Simulation summary

When Cu4In3AlO8 (C2/m) (+1.5% biaxial strain in the (001) plane) is calculated with SevenNet-l3i5 (machine-learned potential), the energy relative to the unstrained structure is 4.287 meV per atom and the average of the two in-plane principal stresses (tension taken as positive) is 3.458 GPa.
When monoclinic ordered Mg₀.₅Hg₁.₅GeSe₄ (#5) is calculated with DFT-PBE, the min. Mg–1NN distance is 2.621 angstrom and the distance from magnesium to the furthest atom in its first coordination sphere is 2.622 angstrom.
When hexagonal FePd (#194) is calculated with SCAN (remark: doubtful: it includes the strain energy of another functional's geometry), the formation energy is -0.1 eV atom⁻¹.
When orthorhombic Co₂NiPAs₂ (#36) is calculated with DFT-PBE, the unit cell dimension a is 10.33 angstrom, the b-axis length is 6.023 angstrom and the unit-cell edge length c is 5.128 angstrom.
We ran DFT-PBE on orthorhombic Pb₂SnTiO₆ (#25) and found that its minimum optical phonon frequency ω_min at the Γ point (imaginary modes negative) is 46.83 cm-1 and its average electronic part of the relative permittivity is 5.744.
We ran DFT-PBE on hexagonal HfN (#187) and found that its formation energy is -1.3 eV atom⁻¹. Experimentally, HfN (Fm-3m) has a formation enthalpy of -373.6 kJ/mol (298.15 K).
We ran DFT (LDA) on orthorhombic In₃PAsBi (#44) and found that its minimum optical phonon frequency ω_min at the Γ point (imaginary modes negative) is 31.40 cm-1.
When Ge3Si11 (R3m) (-1% uniaxial strain along [0001]) is calculated with PBE0, the calculated direct band gap is 2.373 eV.
We ran DFT-PBEsol on alumotantite (AlTaO₄) ((010) in-plane biaxial strain of -1.6%) and found that its distance from aluminum to the furthest atom in its first coordination sphere is 1.923 angstrom and its (010) out-of-plane strain is 1.359 %.
We ran DFT-PBE on ZrCo6Ge6 (P6/mmm) (+1% biaxial strain in the (0001) plane) and found that its unit cell dimension a is 5.118 angstrom, its unit-cell edge length c is 7.728 angstrom, its crystallographic density Dx is 8.342 g cm⁻³, its nearest-neighbor distance averaged over all atoms is 2.453 angstrom, its min. Co–1NN distance is 2.431 angstrom and its distance from cobalt to the furthest atom in its first coordination sphere is 2.652 angstrom. In experiments on unstrained ZrCo6Ge6 (P6/mmm), a = 5.061, c = 7.808 Å (diffraction) and the density is 8.45 g/cm³.
We ran DFT-HSE06 on a two-dimensional structure of SnPtSe₄ and found that its calculated bandgap energy is 1.6 eV.
We ran DFT-PBEsol on orthorhombic PbMgSSe (#25) and found that its me* is 0.43 m0.